{"formula": "WRuN", "sg": "P4/nmm, tetragonal", "xc": "DFT (r2SCAN)", "lattice constant a [angstrom]": 2.815, "c lattice constant [angstrom]": 8.706, "calculated density [g cm⁻³]": 14.39, "average nearest-neighbor distance [angstrom]": 2.302, "minimum distance from N to its nearest neighbors [angstrom]": 2.116, "longest N–X distance (X = first-shell neighbor) [angstrom]": 2.222}
{"formula": "TaWAl6", "sg": "P4/mmm, tetragonal", "xc": "DFT (r2SCAN)", "calculated density [g cm⁻³]": 7.162, "average nearest-neighbor distance [angstrom]": 2.703, "lattice constant a [angstrom]": 3.823, "c lattice constant [angstrom]": 8.358, "average distance from the Ta site to its 12 nearest neighbors [angstrom]": 2.803}
{"formula": "chalcopyrite CuAlSe2", "xc": "DFT-PBEsol", "E_form [eV atom⁻¹]": -0.61}
{"formula": "TaSbO5", "sg": "I4mm, tetragonal", "xc": "rSCAN", "remark": "doubtful: it includes the strain energy of another functional's geometry", "E_form [eV atom⁻¹]": -2.11}
{"formula": "Cd3STe2", "sg": "P-3m1", "xc": "PET-OMAD-S (machine-learned potential)", "atomic volume [Å3/atom]": 24.5}
{"formula": "KLaTi2O6", "sg": "Fm-3m, cubic", "xc": "WC", "remark": "doubtful: it includes the strain energy of another functional's geometry", "energy relative to the Amm2 ordering [meV/atom]": 52.29}
{"formula": "NaAu3S2", "sg": "C2/m, monoclinic", "xc": "HSE06@PBE", "calculated min. direct gap [eV]": 2.034}
{"formula": "Al3NAsSb", "sg": "P3m1, trigonal", "xc": "DFT-PBEsol", "remark": "doubtful: the cell is unstable against strain in DFT", "incompressibility [GPa]": 67}
{"formula": "TiIrPd2Si4", "sg": "Pm, monoclinic", "xc": "SevenNet-l3i5 (machine-learned potential)", "atomic volume [Å3/atom]": 14.8}
{"formula": "Li5AuCl6", "sg": "C2/m, monoclinic", "xc": "PET-MAD-S 1.6 (machine-learned potential)", "E_form [eV atom⁻¹]": -1.73}
{"formula": "ScTaH2", "sg": "Pmmm, orthorhombic", "case": "(001)-plane biaxial strain: -1.5%", "xc": "DFT-PBEsol", "lattice constant a [angstrom]": 2.975, "b-axis length [angstrom]": 2.979, "c lattice constant [angstrom]": 4.949, "calculated density [g cm⁻³]": 8.630, "average nearest-neighbor distance [angstrom]": 1.915, "minimum distance from Ta to its nearest neighbors [angstrom]": 1.895}
{"formula": "BiSbSeTe2", "case": "sheet, +2% biaxial strain in its plane", "xc": "RPBE", "remark": "doubtful", "ionization potential (IP) [eV]": 5.29}
{"formula": "Sb", "sg": "P63/mmc, hexagonal", "xc": "PBE+D3", "average Fermi velocity [10⁵ m/s]": 10.31}
{"formula": "HgSe", "sg": "P63mc", "xc": "HSEsol", "calculated band gap [eV]": 0.00, "experiment": "HgSe (F-43m): band gap = 0.0 eV (zero-gap material)"}
{"formula": "CrVF6Cl2", "sg": "Fm-3m", "xc": "DFT-PBE", "E_form [eV atom⁻¹]": -1.70}
{"formula": "ZnTlGaO4", "sg": "R3m, rhombohedral", "case": "uniaxial strain ∥ [11-20]: -2%", "xc": "HSE03", "calculated band gap [eV]": 1.53}
{"formula": "Bi3InSe3Te3", "sg": "R3m, rhombohedral", "xc": "PET-OMat-S+D3(BJ) (machine-learned potential)", "incompressibility [GPa]": 37}
{"formula": "YScAlN3", "sg": "Imm2, orthorhombic", "xc": "r2SCAN+rVV10", "atomic volume [Å3/atom]": 11.6}
{"formula": "Sr2HfSnO6", "sg": "I4/m", "xc": "DFT-PBEsol", "atomic volume [Å3/atom]": 13.4}
{"formula": "CrFeAlSb", "sg": "P21, monoclinic", "case": "uniaxial strain ∥ [001]: -1%", "xc": "DFT-PBE", "longest Cr–X distance (X = first-shell neighbor) [angstrom]": 3.124, "avg. transverse strain εT [%]": 0.276}
{"formula": "orthorhombic tridymite (SiO2)", "sg": "C2221, orthorhombic", "case": "uniaxial strain ∥ [010]: +1.5%", "xc": "HSE06@PBE", "calculated min. direct gap [eV]": 7.409, "experiment": "unstrained SiO2 (P42/mnm): optical gap = 8.75 eV (single crystal, 290 K, optical absorption threshold)"}
{"formula": "InGa2P3", "sg": "Imm2, orthorhombic", "xc": "DFT (LDA)", "calculated min. direct gap [eV]": 1.268}
{"formula": "AgNiAsCl", "sg": "R3m, rhombohedral", "case": "(0001)-plane biaxial strain: -1.5%", "xc": "DFT-PBEsol", "lattice constant a [angstrom]": 3.215, "c lattice constant [angstrom]": 22.79, "calculated density [g cm⁻³]": 6.763, "average nearest-neighbor distance [angstrom]": 2.387, "minimum distance from Ni to its nearest neighbors [angstrom]": 2.302, "longest Ni–X distance (X = first-shell neighbor) [angstrom]": 2.479}
{"formula": "bcc Fe", "case": "under an applied pressure of 2 GPa", "xc": "DFT-PBE", "N(E) within ~0.2 eV of EF [states/eV per atom]": 0.946, "average Fermi velocity [10⁵ m/s]": 3.947, "DOS spin polarization near EF [%]": 46.43, "largest on-site spin moment [Bohr magnetons]": 2.265, "ħω_p (directional average) [eV]": 6.646, "direction-averaged ρλ [10⁻¹⁶ Ω m²]": 5.503, "experiment": "Fe (Im-3m) at ambient pressure: ordered moment = 2.18 μB (for Fe, spin moment, 3d plus 4s, neutron diffraction), plasma energy = 4.09 eV (Drude fit by eye to infrared optical constants)"}